Within r²SCAN+rVV10, W₂TiMoTe₈ in P6̄m2, no. 187 (ε_[112̄0] = +1.5%, uniaxial) is found to have a density of states within about 0.4 eV of the Fermi level of 0.220 states/eV per atom, an energy relative to the unstrained cell of 1.864 meV/atom and a uniaxial stress, positive in tension of 1.536 GPa. Within BEEF-vdW, W5VN6 in P-6m2 is found to have a density of states within about 0.4 eV of the Fermi level of 0.530 states/eV per atom. Within MS-B86bl, PdCu in R3̄m, no. 166 is found to have a density of states within about 0.4 eV of the Fermi level of 1.119 states/eV per atom. Ti₃C₂P in P6₃/mmc, no. 194 was studied in r2SCAN, where its density of states within about 0.4 eV of the Fermi level equals 0.348 states/eV per atom. Within HSE06, Si5C3Ge2 in Imm2 is found to have a density of states within about 0.4 eV of the Fermi level of 0.128 states/eV per atom. Within PBEsol+SOC, ZrFe₃Co₂ in Imm2, no. 44 is found to have a density of states within about 0.4 eV of the Fermi level of 1.091 states/eV per atom, a largest spin moment on one atom of 2.823 μB and a largest orbital moment on one atom, in size of 0.116 μB. cupric oxide in Pca2₁, no. 29 (in the unit cell of SnO) was studied in rVV10, where its density of states within about 0.4 eV of the Fermi level equals 0.875 states/eV per atom, its spin polarisation near the Fermi level equals -4.23 % and its largest spin moment on one atom equals 0.206 μB. Experimentally, unstrained CuO (monoclinic tenorite, AF1 collinear AFM phase, C2/c) has an ordered moment of 0.68 μB (for Cu, neutron diffraction). Sc₆P₃TeSe₂ in C2/m, no. 12 was studied in PBEsol, where its density of states within about 0.4 eV of the Fermi level equals 0.395 states/eV per atom, its shear modulus (Hill average) equals 59.91 GPa, its Young's modulus (Hill average) equals 147.6 GPa, its Poisson's ratio (Hill average) equals 0.232, its longitudinal speed of sound in a polycrystal equals 6.132 km/s and its transverse speed of sound in a polycrystal equals 3.623 km/s. Within vdW-DF2, HfTiW₄ in F4̄3m, no. 216 is found to have a density of states within about 0.4 eV of the Fermi level of 0.510 states/eV per atom. Within r2SCAN, TaNb₂Mo₂Rh in I4mm, no. 107 (P = 4 GPa) is found to have a density of states within about 0.4 eV of the Fermi level of 0.636 states/eV per atom. Within BEEF-vdW, CaFeCoSi₂ in I4̄m2, no. 119 is found to have a density of states within about 0.4 eV of the Fermi level of 0.668 states/eV per atom, a highest zone-centre vibration of the computed cell of 405.5 cm⁻¹ and an energy of mixing from CaFe2Si2 and CaCo2Si2 in the I4/mmm structure of -7.775 meV/atom. Within HSE06, ZrTi₄VN₆ in R3, no. 146 is found to have a density of states within about 0.4 eV of the Fermi level of 0.305 states/eV per atom.